{"formula": "SnSi5C6", "sg": "P3m1", "case": "B at the C position (B_{C}) (site 6 of 6), 1 of 24 replaced", "xc": "r2SCAN meta-GGA", "unit cell dimension a [Å]": 3.165, "unit cell dimension c [Å]": 15.67, "mean distance between the dopant and its 4 nearest neighbours [Å]": 1.955, "volume change per atom [%]": 0.857}
{"formula": "β-InSe", "case": "Cl at the Se position (Cl_{Se}), 1 of 16 replaced", "xc": "PBE+D3(BJ)", "unit cell dimension a [Å]": 4.041, "unit cell dimension c [Å]": 16.82, "mean distance between the dopant and its 3 nearest neighbours [Å]": 2.754, "volume change per atom [%]": 0.195}
{"formula": "AlScN2", "sg": "R-3m", "case": "Zr at the Sc position (Zr_{Sc}), biaxial ε∥ = +2% in (0001) ({111} in cubic indices), 1/8 substitution", "xc": "DFT-LDA", "unit cell dimension a [Å]": 3.062, "unit cell dimension c [Å]": 29.21, "mean distance between the dopant and its 6 nearest neighbours [Å]": 2.195, "volume change per atom [%]": 0.433}
{"formula": "Sc5YN6", "sg": "P2/m", "xc": "r2SCAN meta-GGA", "unit cell dimension a [Å]": 5.612, "unit-cell parameter b [Å]": 3.238, "unit cell dimension c [Å]": 7.931}
{"formula": "PdSeS", "sg": "P21/c", "xc": "GGA-PBEsol", "unit cell dimension a [Å]": 5.670, "unit-cell parameter b [Å]": 7.682, "unit cell dimension c [Å]": 5.575, "crystallographic density Dx [g/cc]": 5.947, "mean nearest-neighbor separation [Å]": 2.278, "conventional-cell β [°]": 90.63}
{"formula": "VMo2WS8", "sg": "Cm", "xc": "PBE+D3(BJ)", "unit cell dimension a [Å]": 24.39, "unit-cell parameter b [Å]": 3.150, "unit cell dimension c [Å]": 5.461, "crystallographic density Dx [g/cc]": 5.550, "mean nearest-neighbor separation [Å]": 2.376, "conventional-cell β [°]": 102.9}
{"formula": "GaAlAs2", "sg": "P4/mmm", "case": "Zn at the Al position (Zn_{Al}), 1 of 8 replaced", "xc": "GGA-PBE", "unit cell dimension a [Å]": 3.790, "unit cell dimension c [Å]": 5.347, "mean distance between the dopant and its 6 nearest neighbours [Å]": 2.721, "volume change per atom [%]": 0.061}
{"formula": "CdI2-type IrTe2", "xc": "GGA-PBE", "unit cell dimension a [Å]": 3.984, "unit cell dimension c [Å]": 5.534, "crystallographic density Dx [g/cc]": 9.767, "mean nearest-neighbor separation [Å]": 2.676, "minimum nearest-neighbour distance [Å]": 2.676, "measured": "a = 3.932, c = 5.397 Å (trigonal 1T (CdI2-type), single crystal, 300 K, powder XRD), density = 10.3 g/cm³ (X-ray density)"}
{"formula": "AlInN2", "sg": "R3m", "case": "Zn at the In position (Zn_{In}), 1 of 7 replaced", "xc": "r2SCAN meta-GGA", "unit cell dimension a [Å]": 3.267, "unit cell dimension c [Å]": 16.40, "mean distance between the dopant and its 4 nearest neighbours [Å]": 2.014, "volume change per atom [%]": -2.258}
{"formula": "Pd2LaSb2", "sg": "P4/nmm", "case": "Li at the Pd position (Li_{Pd}) (4-fold site), 12.5% Li-doped", "xc": "r2SCAN meta-GGA", "unit cell dimension a [Å]": 4.670, "unit cell dimension c [Å]": 10.56, "mean distance between the dopant and its 4 nearest neighbours [Å]": 2.709, "volume change per atom [%]": 0.244}
{"formula": "4Hc-TaSe2", "sg": "P63mc", "case": "Cl at the Se position (Cl_{Se}) (site 2 of 4), 1 of 24 replaced", "xc": "PBE+D3(BJ)", "unit cell dimension a [Å]": 3.417, "unit cell dimension c [Å]": 25.00, "mean distance between the dopant and its 3 nearest neighbours [Å]": 2.545, "volume change per atom [%]": 0.271}
{"formula": "ZnMgO2", "sg": "R-3m", "case": "Ga at the Zn position (Ga_{Zn}), 1 of 8 replaced", "xc": "r2SCAN meta-GGA", "unit cell dimension a [Å]": 3.011, "unit cell dimension c [Å]": 29.50, "mean distance between the dopant and its 6 nearest neighbours [Å]": 2.070, "volume change per atom [%]": 1.526}